With GGA-PBE, we obtain for the (111) L12 Ag3Au surface [Pm-3m] (slab thickness = 4.8 Å) a mean distance to the nearest neighbour of 2.930 Å, a distance between the film's outermost nuclei of 2.479 Å and a shortest distance between two atoms of 2.930 Å.

With GGA-PBEsol, we obtain for a two-dimensional (2D) nanosheet of Ti3S5Se a density of states within about 0.4 eV of the Fermi level of 0.206 states/eV per atom.

Calculations on a neutral N vacancy defect (v_{N}) (site 3 of 3) in Hf5N5O2 [C2/m] (vs. pure elements, 36 atoms/cell) with optB88-vdW (remark: doubtful: it includes the strain energy of another functional's geometry) yield a formation energy of 4.6 eV.

With DFT-LDA, we obtain for Li2FeCoP2 [P-4m2] a density of states within about 0.4 eV of the Fermi level of 0.322 states/eV per atom.

With GGA-PBE, we obtain for GeSiO4 [P2/c] a lattice constant a of 4.252 Å, a lattice constant b of 5.248 Å and a lattice constant c of 4.673 Å.

Calculations on the (100) surface of VNbSe4 [Cmmm] (8.7 Å film) with GGA-PBEsol yield a work function of 5.1 eV.

With r2SCAN+D3(BJ), we obtain for Sb-site Te (Te_{Sb}) in Al3PAsSb [Cm] (1 out of 6) (remark: doubtful: it includes the strain energy of another functional's geometry) a substitution energy of 0.3 eV.

With r2SCAN+D3(BJ), we obtain for Al8AsP3Sb4 [I-4m2] a formation energy of -0.4 eV/atom.

Calculations on a two-dimensional (2D) nanosheet of Sn3GeSSe7 [Pm] (number of layers: 2) with PBE0@PBE (remark: doubtful) yield an ionization potential of 6.7 eV.

Calculations on the (11-20) surface of Pb3C2Ge [P3m1] (8.0 Å film) with r2SCAN meta-GGA yield an ionization potential of 4.3 eV.

With GGA-PBE, we obtain for a neutral Sn vacancy in SnSi2O6 [C2] (36-atom cell) a net spin moment of the cell of 4 μB and a largest spin moment on one atom of 0.482 μB.

Experimentally, bulk CdTe (F-43m) has a band gap of 1.45 eV (298 K). With GGA-PBE, we obtain for the (110) surface of zinc-blende CdTe [F-43m] (4.7 Å film) a computed band gap of 1.9 eV.

Calculations on the (100) YTeF surface [P4/nmm] (slab thickness = 10.1 Å) with GGA-PBE yield a mean distance to the nearest neighbour of 2.599 Å, a distance between the film's outermost nuclei of 9.603 Å and a shortest distance between two atoms of 2.234 Å.

With r2SCAN meta-GGA, we obtain for MgCd3S2Te2 [R3m] a computed band gap of 0.6 eV.

With GGA-PBE, we obtain for a neutral native Al interstitial (Al_{i}) in AlAs (32-atom supercell, Al-rich conditions) (remark: doubtful: it includes the strain energy of another functional's geometry) a formation energy of 3.6 eV.

Calculations on the (001) surface of rock-salt MgSe [Fm-3m] (13.6 Å film) with DFT-LDA yield a surface energy of 0.5 J/m2.

Calculations on Sn substituting for Zr in ZrHg3 [Pm-3m] (1 in 8) with GGA-PBE yield a density of states within about 0.4 eV of the Fermi level of 0.623 states/eV per atom.

Calculations on Ru3Rh [Pm-3m] with PBEsol+D3(BJ)-ATM yield a density of states within about 0.4 eV of the Fermi level of 0.989 states/eV per atom, a shear modulus (Hill average) of 232.6 GPa, a Young's modulus (Hill average) of 571.3 GPa, a highest zone-centre vibration of the computed cell of 191.1 cm⁻¹, a Poisson's ratio (Hill average) of 0.228 and a longitudinal speed of sound in a polycrystal of 7.181 km/s.

Calculations on the (100) W2Co2BAs surface [Pmn21] (slab thickness = 5.1 Å) with DFT-LDA (remark: doubtful: it includes the strain energy of another functional's geometry) yield a surface energy of 3.2 J/m2.

With DFT-LDA, we obtain for neutral Ga on the Al site (Ga_{Al}) in Ga2AlAs3 [Imm2] (30-atom host supercell) a computed widest gap near the Fermi level of 0.617 eV and a computed gap between filled and empty levels of 0.617 eV.

Calculations on the (110) WMoN surface [I41md] (slab thickness = 6.0 Å) with GGA-PBE yield a work function of 3.8 eV.

With GGA-PBE, we obtain for a two-dimensional (2D) nanosheet of In4Ga2Se3S3 a formation energy of -0.5 eV/atom.

In the lab, bulk CaSi2 (6-layer polytype, R-3m) shows a band gap of 0 eV (metallic, no gap). With r2SCAN meta-GGA, we obtain for the (11-20) 6R-CaSi2 surface (slab thickness = 3.8 Å) a computed band gap of 0.0 eV.

Calculations on Ga substituting for Si (next to 6 Co, 1 Pd and 6 Si) in Co3PdSi4 [R3] (25% Ga) with WC (remark: doubtful: the average over energy may be far from the value at the Fermi level itself, and can even change the other way) yield a density of states within about 0.4 eV of the Fermi level of 0.348 states/eV per atom.